{"compound": "3C-BaOsO₃", "system": "at 16 GPa", "experimental value": "BaOsO3 (Pm-3m) at ambient pressure: band gap 0 eV (a metal, no gap)", "method": "DFT-r2SCAN", "computed band gap [eV]": 0.0}
{"compound": "Ag₂GeS₃", "space_group": "Cc", "system": "-0.5% biaxial strain in the (010) plane", "experimental value": "Ag2GeS3 (Cmc21): optical gap 2.04 eV (extrapolated as for an indirect gap, at an unstated temperature, by diffuse reflectance, on a polycrystalline sample)", "method": "MGGAC", "computed band gap [eV]": 1.4}
{"compound": "ordered CuAlSe₁.₅S₀.₅", "space_group": "Pm", "method": "DD-r2SCANH", "computed band gap [eV]": 4.3}
{"compound": "CuZnSb", "space_group": "Cmcm", "system": "on the lattice of CuZnBi", "method": "DFT-HSE06", "computed band gap [eV]": 0.0}
{"compound": "Ga₃Ge", "space_group": "Fm-3m", "method": "DFT-PBEsol", "computed band gap [eV]": 0.0}
{"compound": "ordered MgSn₀.₅Ge₀.₅P₂", "space_group": "I-4", "method": "DFT-PBEsol", "computed band gap [eV]": 1.5}
{"compound": "TiGeS₂Se₂", "space_group": "P-3m1", "method": "r2SCAN+rVV10", "computed band gap [eV]": 0.0}
{"compound": "LaCuSb", "space_group": "I4₁md", "system": "on the lattice of LaPtSb", "method": "DFT (LDA)", "computed band gap [eV]": 0.0}
{"compound": "cinnabar mercury(II) telluride", "experimental value": "HgTe (F-43m): band gap 0 eV (a semimetal, at an unstated temperature)", "method": "DFT-r2SCAN", "computed band gap [eV]": 0.9}
{"compound": "ZnS (zinc monosulfide)", "space_group": "P3m1", "system": "-2% biaxial strain in the (11-20) plane", "experimental value": "unstrained ZnS (phase not stated): band gap 3.6 eV (300 K)", "method": "DFT-HSE06", "computed band gap [eV]": 3.4}
{"compound": "MnAu₂", "space_group": "Immm", "method": "TPSS", "computed band gap [eV]": 0.0}
{"compound": "KAu2P2", "space_group": "I4/mmm", "method": "HISS", "computed band gap [eV]": 0.0}
{"compound": "Na2AcLuS4", "space_group": "P2/m", "method": "DFT-HSE06", "computed band gap [eV]": 3.4}
{"compound": "V₂GaC MAX phase", "system": "+3.6% uniaxial strain along [11-20]", "method": "DFT-r2SCAN", "computed band gap [eV]": 0.0}
{"compound": "ZrCrAu₈", "space_group": "P4/m", "system": "on the lattice of ZrTiAu8", "method": "PBEsol+DMFT", "computed band gap [eV]": 0.0}
{"compound": "InAl2P3", "space_group": "I-4m2", "method": "DFT-HSE06", "computed band gap [eV]": 2.3}
{"compound": "MgPbZnSe₃", "space_group": "P3m1", "method": "DFT-HSE06", "computed band gap [eV]": 1.8}
{"compound": "Sr₂In₂O₅", "space_group": "P4/mmm", "method": "DFT-PBEsol", "computed band gap [eV]": 0.3}
{"compound": "Sr₅MgS₆", "space_group": "C2/m", "system": "on the lattice of Ca5MgS6", "method": "DFT-HSE06", "computed band gap [eV]": 3.1}
{"compound": "Mn₂OSe", "space_group": "I-42d", "system": "on the lattice of Cd2OSe", "method": "DFT-PBEsol", "computed band gap [eV]": 0.0}
{"compound": "CaGeAs₂O₈", "space_group": "C2/m", "method": "N12-SX", "computed band gap [eV]": 4.9}
{"compound": "AuAl₃As₂Se₂", "space_group": "P-4m2", "method": "LC-ωPBE", "computed band gap [eV]": 6.3}
{"compound": "cubic diamond (carbon)", "system": "-0.5% uniaxial strain along [110]", "experimental value": "unstrained C (diamond, Fd-3m): band gap 5.48 eV (0 K)", "method": "DFT-HSE06", "computed band gap [eV]": 5.3}
{"compound": "Li₂TlAsO₄", "space_group": "I-42m", "method": "DFT-PBEsol", "computed band gap [eV]": 2.6}
{"compound": "ZrRuCoGa", "space_group": "F-43m", "method": "DFT-HSE06", "remark": "doubtful", "computed band gap [eV]": 0.3}
{"compound": "ordered WReS₃.₅Se₀.₅", "space_group": "P3m1", "method": "HISS+SOC", "computed band gap [eV]": 0.0}
{"compound": "SiSSe", "space_group": "Cc", "method": "HSE12s", "computed band gap [eV]": 3.7}
{"compound": "B₆Sb₅P", "space_group": "P31m", "system": "+4.5% shear strain between [11-20] and [0001]", "method": "r2SCAN+D3(BJ)-ATM", "computed band gap [eV]": 0.9}
{"compound": "CdBe3S3Se", "space_group": "Pmm2", "method": "DD-RSH-CAM", "computed band gap [eV]": 4.1}
{"compound": "KRbTlI₃", "space_group": "C2/c", "method": "DD-RSH-CAM", "computed band gap [eV]": 5.2}
{"compound": "AlSe (aluminium monoselenide)", "space_group": "R3m", "method": "HSE12s", "computed band gap [eV]": 1.8}
{"compound": "ordered Ba₀.₅Sr₀.₅Ge₂As₂", "space_group": "P2/m", "method": "DFT-HSE06", "computed band gap [eV]": 0.2}